Simulation summary

Crystal & Symmetry & System & Theory & Remark & Result & experimental value \\
\hline
olivine LiFeAsO$_4$ & Pnma & - & PBE+U & - & net magnetic moment 0.00 μB per atom & - \\
K$_2$AgBr$_3$ & P-3m1 & - & DFT (LDA) & - & elastic constant C13 25.20 GPa; elastic constant C33 36.19 GPa; elastic constant C44 19.29 GPa; Poisson's ratio (Hill average) 0.348; longitudinal speed of sound in a polycrystal 3.246 km/s; transverse speed of sound in a polycrystal 1.566 km/s & - \\
Li$_2$AgBi & Fm-3m & - & DFT (LDA) & - & density of states within about 0.4 eV of the Fermi level 0.235 states/eV per atom & - \\
TiNbSi4 & F222 & -2.25% biaxial strain in the (001) plane & DFT-PBEsol & - & density of states within about 0.2 eV of the Fermi level 0.270 states/eV per atom; energy relative to the unstrained cell 18.27 meV/atom; mean in-plane stress, positive in tension -9.431 GPa & - \\
A15 Cr$_3$Pt & Pm-3n & started as Pm-3n & DFT-r2SCAN & - & lattice constant a 4.630 Å; density 11.75 g/cm³; mean distance to the nearest neighbour 2.383 Å; shortest distance from Pt to another atom 2.588 Å & a = 4.706 Å (A15) \\
Fe$_7$Ni & P-6m2 & - & r²SCAN+rVV10 & - & net magnetic moment 2.35 μB per atom & - \\
Zr$_3$TiSe$_8$ & P-43m & - & DFT (LDA) & - & lowest optical phonon at the zone centre (negative if imaginary) -48.63 cm⁻¹ & - \\
GeSiCSn & R3m & - & LAK & - & density of states within about 0.2 eV of the Fermi level 0.186 states/eV per atom & - \\
Sc$_2$Cl$_3$Br$_3$ & R3 & - & r²SCAN+D3(BJ) & doubtful: it includes the strain energy of another functional's geometry & formation energy -2.34 eV per atom & - \\
6H-CdI$_2$ & P-3m1 & +1.5% biaxial strain in the (0001) plane & HSE06@PBE & - & computed smallest direct gap 3.154 eV & CdI2 (P63mc): smallest direct gap 3.8 eV (at an unstated temperature, by optical reflectivity, on a single crystal) \\
TaTiSi$_2$ & Cmmm & - & DFT (LDA) & doubtful & mean Fermi velocity 4.627 10⁵ m/s & - \\
lonsdaleite Ge & - & +1% uniaxial strain along [11-20] & PET-OMAD-S (machine-learned potential) & - & volume 22.9 Å³ per atom & unstrained Ge (Fd-3m): volume 22.64 Å³/atom (298 K, diffraction) \\
PdNi & P4/nmm & - & PET-OMat-S (machine-learned potential) & - & volume 13.1 Å³ per atom & - \\
KYS$_2$ & R-3m & +1.5% uniaxial strain along [1-100] & DFT-PBE & without LO-TO splitting & highest zone-center phonon frequency 262 cm⁻¹ & - \\
Hg$_2$SeTe & R3m & +3% biaxial strain in the (10-10) plane & Stillinger-Weber (force field) & - & energy relative to the unstrained cell 11.39 meV/atom; mean in-plane stress, positive in tension 1.940 GPa & - \\
Mg2HgSeTe2 & I-4m2 & - & DFT-PBEsol & - & formation energy -0.70 eV per atom & - \\
Mg$_2$AuIn & Pmm2 & - & LAK & - & computed band gap 0.00 eV & - \\
Au$_2$BiGaO$_4$ & P-3m1 & - & DFT (LDA) & - & formation energy -1.03 eV per atom & - \\
Ge$_2$SbGaTe$_5$ & P3m1 & - & rev-vdW-DF2 & - & volume 28.3 Å³ per atom & - \\
RuMn3O8 & Pm & - & MACE-MPA-0 (machine-learned potential) & not the ground state & lowest optical phonon at the zone centre (negative if imaginary) 43.74 cm⁻¹ & - \\
Co2AuBi & P21 & at 4 GPa & DFT-PBE & - & density of states within about 0.2 eV of the Fermi level 1.125 states/eV per atom; spin polarisation near the Fermi level -54.15 %; largest spin moment on one atom 1.603 μB & - \\
SrCaRu2O6 & Imm2 & +1.5% uniaxial strain along [100], other dimensions held & DFT-PBEsol & - & net magnetic moment 0.37 μB per atom & - \\
2H-Si & - & +0.8% uniaxial strain along [0001] & DFT (LDA) & - & computed band gap 0.32 eV & unstrained Si (4-layer polytype, P63/mmc): band gap 1.2 eV (optical transmission) \\
NbO$_2$ & I4/mmm & - & SevenNet-0 (machine-learned potential) & - & formation energy -2.37 eV per atom & NbO2 (I41/a): formation enthalpy -796 kJ/mol (298 K, thermochemical tables) \\